Calculated properties

Q: What does HSE give for LaYPtRh (Amm2)?
A: The heat of formation is -1.13 eV per atom.

Q: What does GGA-PBEsol give for CaIrCu (Imma)?
A: The N(E) within ~0.2 eV of E<sub>F</sub> is 0.781 states/eV per atom, the VRH shear modulus G is 51.45 GPa, the VRH Young's modulus is 136.0 GPa, the direction-averaged Drude plasma frequency is 3.749 eV, the mean ρ<sub>0</sub> × λ over crystal directions is 12.82 10⁻¹⁶ Ω m² and the Hill-averaged Poisson ratio is 0.322.

Q: What does WC give for wurtzite SiGe (P63mc)?
A: The min. optical phonon freq. at Γ (imag. as negative) is 65.46 1/cm.

Task: estimate the rVV10 result for SiSe (Cmc2<sub>1</sub>).
Answer: volume 24.8 A^3/atom

Task: estimate the vdW-DF3-opt2 result for TaPt<sub>5</sub> (C2/m).
Answer: N(E) within ~0.2 eV of E<sub>F</sub> 0.661 states/eV per atom

Task: estimate the HSE result for CaSnSe<sub>2</sub> (C2/m).
Answer: calculated band gap 0.00 eV

Q: What does r²SCAN+rVV10 give for Zr<sub>3</sub>S<sub>4</sub>Se<sub>2</sub> (P3m1)?
A: The calculated minimum direct energy gap is 1.345 eV.

Task: estimate the GGA-PBEsol result for Co<sub>2</sub>FeSi (Fm-3m) (-1.2% [001] uniaxial strain) (remark: without LO-TO splitting).
Answer: top zone-centre optical mode 332 1/cm

Task: estimate the GGA-PBEsol result for Ta<sub>4</sub>Rh (I4/m).
Answer: min. optical phonon freq. at Γ (imag. as negative) 130.5 1/cm

Task: estimate the PET-OMAD-S (machine-learned potential) result for MgZr3N (Pmmm) (-3.6% uniaxial strain along [100], other dimensions held).
Answer: strain energy per atom 14.59 meV atom⁻¹ and applied uniaxial stress (σ > 0 for tension) -7.159 GPa

Q: What does HISS+SOC give for IrGe<sub>2</sub> (Fm-3m)?
A: The calculated band gap is 0.00 eV.

Q: What does r²SCAN give for GaAlP<sub>2</sub> (Pmm2)?
A: The heat of formation is -0.63 eV per atom.

Q: What does HSE06+D3(BJ) give for epsilon-InSe?
A: The calculated minimum direct energy gap is 1.175 eV.
As measured, it has a band gap of 1.31 eV (4 K, near-band-edge photoluminescence peak).

Q: What does r²SCAN give for RbBrF<sub>2</sub> (P6<sub>3</sub>/mmc) ((0001) in-plane biaxial strain of +1%) (remark: without LO-TO splitting)?
A: The top zone-centre optical mode is 503 1/cm.

Q: What does HSE give for Ag<sub>2</sub>SeO<sub>4</sub> (Fddd) (same cell size and shape as Ag<sub>2</sub>SO<sub>4</sub>)?
A: The calculated band gap is 1.87 eV.

Task: estimate the rVV10 result for SnSe (P3m1) ((0001) in-plane biaxial strain of +2.4%) (remark: doubtful: it relaxed to a cell whose proportions differ from the given one's by over 8%; without LO-TO splitting).
Answer: top zone-centre optical mode 155 1/cm